We ran DFT (PBEsol) on the point defect Ag_Cu in CuZnS2 (space group P3m1) (under +2% of biaxial strain in the (0001) plane, 1 in 9) and found that its lattice parameter along the a axis is 3.741 Å, its lattice constant c is 6.136 Å, its ⟨d⟩ from the doped site to its 4 NNs is 2.454 Å and its change in average atomic volume is 0.780 %. When ordered MoSe0.25Te1.75 (space group P3m1) is calculated with rev-vdW-DF2, the lattice parameter along the a axis is 3.505 Å and the lattice constant c is 27.87 Å. When ordered CuSe0.5Te0.5 (space group Pmm2) is calculated with r2SCAN+D3(BJ), the lattice parameter along the a axis is 3.167 Å, the length of lattice vector b is 3.925 Å and the lattice constant c is 6.544 Å. When NbWMo2S8 (space group Pmm2) is calculated with PBE+D3(BJ), the lattice parameter along the a axis is 3.187 Å, the length of lattice vector b is 11.94 Å and the lattice constant c is 5.530 Å. We ran DFT-LDA on Fe4Co3Pd (space group Im-3m) and found that its lattice parameter along the a axis is 5.648 Å. We ran DFT (r2SCAN) on the point defect N_C in 3C-SiC (1 in 27) and found that its lattice parameter along the a axis is 4.347 Å, its ⟨d⟩ from the doped site to its 4 NNs is 1.912 Å and its change in average atomic volume is -0.527 %. When the point defect P_Si (site 8 of 8) in Si8C7Ge (space group Pm) (6.25% P) is calculated with DFT (PBE), the lattice parameter along the a axis is 7.636 Å, the length of lattice vector b is 3.153 Å, the lattice constant c is 7.656 Å, the ⟨d⟩ from the doped site to its 3 NNs is 1.895 Å and the change in average atomic volume is -0.282 %. When ordered Sc0.6Ga0.4N (space group I4/mmm) is calculated with DFT (r2SCAN), the lattice parameter along the a axis is 3.123 Å, the lattice constant c is 21.95 Å, the theoretical density is 5.342 g/cm3, the ⟨dNN⟩ is 2.160 Å and the average nearest-neighbor distance around Ga (CN = 6) is 2.195 Å. When the point defect Pd_Ti (site 2 of 2) in HfZrTi2O8 (space group Imm2) (1 in 6) is calculated with DFT (PBEsol), the lattice parameter along the a axis is 6.672 Å, the length of lattice vector b is 6.664 Å, the lattice constant c is 6.187 Å, the ⟨d⟩ from the doped site to its 6 NNs is 2.007 Å and the change in average atomic volume is 0.220 %. We ran PBE+D3(BJ) on In2NCl (space group Pmn2_1) and found that its lattice parameter along the a axis is 3.621 Å, its length of lattice vector b is 4.958 Å, its lattice constant c is 10.70 Å, its theoretical density is 4.827 g/cm3, its ⟨dNN⟩ is 2.215 Å and its avg. interlayer spacing is 4.958 Å. When Pb substituting for In (site 1 of 4) in In5Al3P7As (space group Cm) (20% Pb) is calculated with DFT (PBEsol), the lattice parameter along the a axis is 8.216 Å, the length of lattice vector b is 8.179 Å, the lattice constant c is 12.25 Å, the ⟨d⟩ from the doped site to its 4 NNs is 2.710 Å and the change in average atomic volume is 2.330 %. We ran DFT (PBE) on Cr3C2 (space group Pnma) and found that its lattice parameter along the a axis is 5.480 Å, its length of lattice vector b is 2.788 Å and its lattice constant c is 11.46 Å. Experiment gives it a = 5.553 Å (on the paper's own axes). We ran DFT (PBEsol) on ScZn3 (space group P63/mmc) and found that its lattice parameter along the a axis is 5.786 Å, its lattice constant c is 4.301 Å, its theoretical density is 6.421 g/cm3, its ⟨dNN⟩ is 2.699 Å and its closest atom–atom distance is 2.674 Å. When the point defect As_Te in Li5GaN2Te (space group P4/mmm) (1 in 4) is calculated with DFT (PBEsol), the lattice parameter along the a axis is 4.261 Å, the lattice constant c is 7.446 Å, the ⟨d⟩ from the doped site to its 12 NNs is 2.777 Å and the change in average atomic volume is -2.677 %. When the point defect Sb_Se (next to 3 Hf) in HfSnS2Se2 (space group P3m1) (25% Sb) is calculated with PBE+D3(BJ), the lattice parameter along the a axis is 3.670 Å, the lattice constant c is 12.36 Å, the ⟨d⟩ from the doped site to its 3 NNs is 3.035 Å and the change in average atomic volume is 1.227 %. When Au2PbP2 (space group Cmcm) is calculated with DFT (PBE), the lattice parameter along the a axis is 3.315 Å, the length of lattice vector b is 11.54 Å and the lattice constant c is 11.33 Å. In experiments on it, a = 3.236, b = 11.371, c = 11.218 Å (X-ray diffraction, on the paper's own axes). We ran DFT (PBE) on Ta9Co2S6 (space group P-62m) and found that its lattice parameter along the a axis is 10.28 Å, its lattice constant c is 3.346 Å, its theoretical density is 10.52 g/cm3, its ⟨dNN⟩ is 2.463 Å and its average nearest-neighbor distance around Co (CN = 6) is 2.485 Å. We ran DFT-LDA on AlAs (space group Cmc2_1) (remark: doubtful) and found that its lattice parameter along the a axis is 3.977 Å, its length of lattice vector b is 6.885 Å, its lattice constant c is 6.538 Å and its ⟨dNN⟩ is 2.438 Å. When C15 TaV2 (space group Fd-3m) is calculated with DFT (r2SCAN), the lattice parameter along the a axis is 7.108 Å. When it is measured, a = 7.16 Å (diffraction). We ran DFT (PBEsol) on ordered Sn0.125Si0.875 (space group R3m) and found that its lattice parameter along the a axis is 3.932 Å and its lattice constant c is 38.75 Å. When CuGaSeTe (space group Cc) is calculated with DFT (PBE), the lattice parameter along the a axis is 8.329 Å, the length of lattice vector b is 8.330 Å, the lattice constant c is 7.157 Å, the theoretical density is 5.551 g/cm3, the ⟨dNN⟩ is 2.493 Å and the conventional unit cell angle β is 125.0 °. When the point defect As_Sn (8-fold site) in shandite Ni3Sn2S2 (25% As) is calculated with DFT (PBEsol), the lattice parameter along the a axis is 5.402 Å, the lattice constant c is 12.86 Å, the ⟨d⟩ from the doped site to its 8 NNs is 2.719 Å and the change in average atomic volume is -2.051 %. We ran DFT (r2SCAN) on GaBN2 (space group P3m1) and found that its lattice parameter along the a axis is 2.887 Å and its lattice constant c is 4.786 Å. We ran DFT (PBE) on InGa2PAs2 (space group P3m1) and found that its lattice parameter along the a axis is 4.108 Å, its lattice constant c is 10.12 Å, its theoretical density is 4.883 g/cm3, its ⟨dNN⟩ is 2.496 Å and its closest atom–atom distance is 2.475 Å.